{"compound": "Nb₂SSeTi₂", "space_group": "Imma", "method": "r²SCAN+D3(BJ)", "volume [Å3/atom]": 17.5}
{"compound": "Be₂HgTe₄Zn", "space_group": "Pmm2", "method": "r²SCAN", "volume [Å3/atom]": 27.0}
{"compound": "STeTl", "space_group": "P1", "method": "PET-OMat-S (machine-learned potential)", "volume [Å3/atom]": 33.1}
{"compound": "TiPdAuIn", "space_group": "F-43m", "method": "BEEF-vdW", "volume [Å3/atom]": 17.9}
{"compound": "Ag₂BeBrI₃", "space_group": "Cm", "method": "PET-OMAD-S (machine-learned potential)", "volume [Å3/atom]": 32.3}
{"compound": "KO₈", "space_group": "F222", "method": "GGA-PBEsol", "volume [Å3/atom]": 15.2}
{"compound": "yavapaiite-type BaGeP2O8", "space_group": "C2/m", "method": "GGA-PBEsol", "volume [Å3/atom]": 13.0, "lab value": "volume 12.95 Å³/atom (293 K, diffraction)"}
{"compound": "Cu₂InTa", "space_group": "Fm3̄m", "system": "+2% (110) biaxial strain", "method": "r²SCAN", "volume [Å3/atom]": 15.6}
{"compound": "hexagonal FeInO₃", "system": "at a pressure of 12 GPa", "method": "GGA-PBEsol", "remark": "not the ground state; doubtful", "volume [Å3/atom]": 10.5, "lab value": "FeInO3 (P63/mmc) at ambient pressure: volume 11.67 Å³/atom (296 K, diffraction)"}
{"compound": "As₆Cu₂GePb₃", "space_group": "P1", "method": "GGA-PBEsol", "volume [Å3/atom]": 25.6}
{"compound": "GaNbO₄", "space_group": "F4̄3m", "method": "HSE", "volume [Å3/atom]": 24.8, "lab value": "GaNbO4 (C2): volume 12.59 Å³/atom (diffraction)"}
{"compound": "As₂CuSe₂Tl₃", "space_group": "P4̄m2", "method": "PET-OMat-S (machine-learned potential)", "volume [Å3/atom]": 29.3}